First-principles data

[LDA] Ge2As2Te5 (space group P-3m1, #164), (0001)-plane biaxial strain: -1.2% (remark: without LO-TO splitting): highest-frequency Γ mode without LO–TO splitting = 201 cm^-1
[rigid-ion Morse (force field)] BaSrZr2O6 (space group Amm2, #38) (remark: doubtful; without LO-TO splitting): highest-frequency Γ mode without LO–TO splitting = 871 cm^-1
[SevenNet-0 (machine-learned potential)] LaNbO4 (lanthanum niobate) (space group P-4m2, #115), using the YNbO4 cell parameters (remark: doubtful; without LO-TO splitting): highest-frequency Γ mode without LO–TO splitting = 678 cm^-1; vs experiment: LaNbO4 (C2/c): highest zone-centre phonon = 803 cm⁻¹ (at room temperature, by Raman spectroscopy, on a polycrystal)
[LDA] NiAs-type nickel(II) telluride, -1% strain applied along the [0001] axis (remark: without LO-TO splitting): highest-frequency Γ mode without LO–TO splitting = 224 cm^-1
[PBE+D3(BJ)] Mo2Se3Te (space group P3m1), -0.75% uniaxial strain along [0001] (remark: without LO-TO splitting): highest-frequency Γ mode without LO–TO splitting = 343 cm^-1
[MACE-MPA-0+D3(BJ) (machine-learned potential)] Zn2SnSiO6 (space group R3, #146) (remark: without LO-TO splitting): highest-frequency Γ mode without LO–TO splitting = 677 cm^-1
[PBEsol] K3NbO8 (space group I-42m, #121) (remark: without LO-TO splitting): highest-frequency Γ mode without LO–TO splitting = 911 cm^-1; vs experiment: highest zone-centre phonon = 840 cm⁻¹ (powder, room-temperature Raman)
[PET-OMat-S (machine-learned potential)] Cu2NCl (space group C2) (remark: without LO-TO splitting): highest-frequency Γ mode without LO–TO splitting = 532 cm^-1
[PBEsol] beta-antimony tetroxide (space group C2/c, #15), under uniaxial strain of +3% in the [100] direction, other dimensions fixed (remark: without LO-TO splitting): highest-frequency Γ mode without LO–TO splitting = 745 cm^-1
[PBEsol] rocksalt indium nitride, +1.6% strain applied along the [001] axis (remark: without LO-TO splitting): highest-frequency Γ mode without LO–TO splitting = 290 cm^-1; vs experiment: InN (F-43m): highest zone-centre phonon = 457 cm⁻¹ (film, Raman scattering)
[PBEsol] Mg2STe (space group P3m1, #156) (remark: without LO-TO splitting): highest-frequency Γ mode without LO–TO splitting = 344 cm^-1
[PBEsol] rocksalt strontium telluride, (001)-plane biaxial strain: +0.8% (remark: without LO-TO splitting): highest-frequency Γ mode without LO–TO splitting = 126 cm^-1
[PBEsol] SnSiC2 (space group P3m1, #156) (remark: without LO-TO splitting): highest-frequency Γ mode without LO–TO splitting = 840 cm^-1
[PET-MAD-S 1.6 (machine-learned potential)] ZrTiGe2 (space group Amm2) (remark: without LO-TO splitting): highest-frequency Γ mode without LO–TO splitting = 266 cm^-1
[r2SCAN] GaBAs2 (space group P-4m2, #115) (remark: without LO-TO splitting): highest-frequency Γ mode without LO–TO splitting = 615 cm^-1
[PBE] AlGaNP (space group Pm, #6) (remark: without LO-TO splitting): highest-frequency Γ mode without LO–TO splitting = 656 cm^-1
[SevenNet-0 (machine-learned potential)] CrB-type ScSi (space group Cmcm) (remark: without LO-TO splitting): highest-frequency Γ mode without LO–TO splitting = 350 cm^-1
[PBEsol] GeHf2N4 (space group R3m, #160) (remark: without LO-TO splitting): highest-frequency Γ mode without LO–TO splitting = 828 cm^-1
[r2SCAN] L12 NbRu3 (space group Pm-3m), -0.8% biaxial strain in the (001) plane (remark: without LO-TO splitting): highest-frequency Γ mode without LO–TO splitting = 207 cm^-1
[r2SCAN] InSe (indium monoselenide) (space group I4/mcm, #140) (remark: without LO-TO splitting): highest-frequency Γ mode without LO–TO splitting = 234 cm^-1; vs experiment: InSe (γ (3R), R3m): highest zone-centre phonon = 225 cm⁻¹ (single crystal, A1 nonpolar mode, Raman scattering)
[PET-OMAD-S (machine-learned potential)] WPCl, 2D form, in-plane strain: +1%, biaxial (remark: without LO-TO splitting): highest-frequency Γ mode without LO–TO splitting = 382 cm^-1
[MACE-MPA-0 (machine-learned potential)] GeHfO4 (space group P21/c, #14) (remark: without LO-TO splitting): highest-frequency Γ mode without LO–TO splitting = 759 cm^-1
[PBE+D3(BJ)] BiTeCl (bismuth tellurochloride) (space group P63mc, #186), biaxially strained by +4.5% in the (0001) plane, cell otherwise fixed (remark: without LO-TO splitting): highest-frequency Γ mode without LO–TO splitting = 172 cm^-1
[r²SCAN+rVV10] hexagonal molybdenum ditelluride, at 0.5 gigapascals (remark: without LO-TO splitting): highest-frequency Γ mode without LO–TO splitting = 294 cm^-1; vs experiment: MoTe2 (P63/mmc) at ambient pressure: highest zone-centre phonon = 290 cm⁻¹ (micro-Raman)